crystal; space group; case; method; remark; result; measured
K4ZnAsP; R3m; -; rev-vdW-DF2; -; V/N 35.1 Å3/atom; -
ordered Cd0.8Hg0.2Te(100) slab; I-4; 15.4 Å film; RPBE; -; ionisation energy 4.88 eV; -
γ-TiCu(100) slab; P4/nmm; 7.7 Å film; DFT-PBE; -; work function Φ 3.55 eV; -
CoNiSi2(100) slab; P2_1; 13.2 Å film; DFT-r2SCAN; -; density of states within about 0.2 eV of the Fermi energy 0.310 states/eV per atom; -
chalcopyrite CuGaSe2(110) slab; I-42d; 8.1 Å film; PBE+D3; -; EA 4.01 eV; CuGaSe2 (I-42d): electron affinity 4 eV
wurtzite AlN; -; -; PBE+D3(BJ); doubtful: it includes the strain energy of another functional's geometry; formation energy per atom -1.50 eV per atom; formation enthalpy -318.6 kJ/mol (hexagonal)
SiGe7; P3m1; B substituting for Ge (site 5 of 7), 1 in 28; DFT-PBEsol; -; "unit-cell edge length a 3.941 angstrom; unit-cell parameter c 12.97 angstrom; average distance from the dopant site to its 4 nearest neighbors 2.152 angstrom; atomic volume change ΔΩ/Ω0 -3.199 %"; -
Al2GaAs3(11-20) slab; P3m1; 6.0 Å film; SCAN; -; ionisation energy 5.46 eV; -
zinc-blende InP(110) slab; F-43m; 6.3 Å film; PBE+D3; -; EA 4.49 eV; electron affinity 4.38 eV (single crystal, (110) face, photoelectric threshold minus gap)
ordered WAsI0.5Br0.5; Pm; -; r2SCAN+D3(BJ); -; "density of states within about 0.4 eV of the Fermi energy 0.443 states/eV per atom; ΔH_mix relative to WAsI (Pm) and WAsBr (Pm) 17.10 meV/atom"; -
LiSbSe2; P2_1/m; germanium-for-antimony substitution, 25% Ge; DFT-r2SCAN; doubtful: the moment doesn't fit the electron count, so bands are partly filled on this k-mesh; "total spin moment ms of the cell 0.531 Bohr magnetons; maximum local spin moment 0.064 Bohr magnetons"; -
TaW3Si8; C2/m; neutral silicon vacancy (site 2 of 4), 36-atom cell, from the pure elements; WC; doubtful: it includes the strain energy of another functional's geometry; formation enthalpy 3.13 eV; -
HfZrTiN3(010) slab; Imm2; 6.7 Å film; DFT-PBE; -; density of states within about 0.2 eV of the Fermi energy 0.341 states/eV per atom; -
NbNi3(100) slab; Pmmn; 6.3 Å film; DFT-PBEsol; -; E_surf 2.45 J/m2; -
CuO; P42/mmc; (101) surface, 10.3 Å film; DFT (LDA); -; density of states within about 0.2 eV of the Fermi energy 0.618 states/eV per atom; -
Pt3NiSi4; Pm; neutral platinum vacancy (site 3 of 3), 32-atom cell, from the pure elements; DFT-PBE; doubtful: it includes the strain energy of another functional's geometry; formation enthalpy 1.35 eV; -
GdScSi2; Amm2; neutral silicon vacancy (site 2 of 2), 28-atom cell; DFT-PBE; -; "density of states within about 0.4 eV of the Fermi energy 0.731 states/eV per atom; near-EF spin polarization -11.42 %; total spin moment ms of the cell 50.81 Bohr magnetons; maximum local spin moment 7.005 Bohr magnetons"; -
TiSi(010) slab; Cmmm; 10.3 Å film; DFT (LDA); -; work function Φ 3.92 eV; -
Ag; Fm-3m; -; SCC-DFTB (tight binding); -; V/N 19.3 Å3/atom; volume 16.87 Å³/atom (diffraction)
monoclinic AlNbO4(001) slab; -; 18.5 Å film; PET-OMat-S (machine-learned potential); -; E_surf 0.68 J/m2; -
Ge2SiN4; P2_1/m; -; DFT-PBE; -; mean interatomic distance between silicon and its 4 nearest neighbouring atoms 1.758 angstrom; -
ordered HfSe0.75S0.25Te; -; ultrathin sheet; PET-OMAD-S (machine-learned potential); doubtful: the cell and its end members may not have kept one structure; mixing enthalpy ΔH_mix with respect to HfSeTe and HfSTe in the same 2D structure -0.743 meV/atom; -
ordered Ga0.5Al0.5N; Pmc2_1; silicon-for-gallium substitution, 1 in 8; DFT-PBE; doubtful: it includes the strain energy of another functional's geometry; energy of substitution 0.68 eV; -
ordered W0.5Mo0.5S0.5Se1.5; P3m1; -; DFT-PBE; -; "calculated max. energy gap near EF 0.711 eV; calculated energy gap between occupied and unoccupied states 0.711 eV"; -
MgCdB4H16; Cmm2; -; DFT-r2SCAN; -; V/N 8.9 Å3/atom; -
Ti5Sn3; P63/mcm; -; DFT-PBEsol; -; density of states within about 0.4 eV of the Fermi energy 0.908 states/eV per atom; -
MnP-type PdGe(100) slab; Pnma; 8.6 Å film; DFT-PBE; -; density of states within about 0.2 eV of the Fermi energy 0.377 states/eV per atom; -
SnPt3S2Se6; P2/m; -; rev-vdW-DF2; doubtful: it includes the strain energy of another functional's geometry; formation energy per atom -0.38 eV per atom; -
Ga3As2Sb(100) slab; I-4m2; 4.1 Å film; DFT-PBEsol; -; calculated band-gap energy 0.97 eV; -
AuCuIn8; C222; (010) surface, 12.2 Å film; PET-OMAD-S (machine-learned potential); -; E_surf 0.48 J/m2; -
manganosite (MnO); -; -; DFT (LDA); not the ground state; magnetic moment per atom 2.30 Bohr magnetons per atom; -
zinc-blende SnC; F-43m; (110) surface, 5.4 Å film, hydrogen-capped; HSE06@PBE; -; EA 2.09 eV; -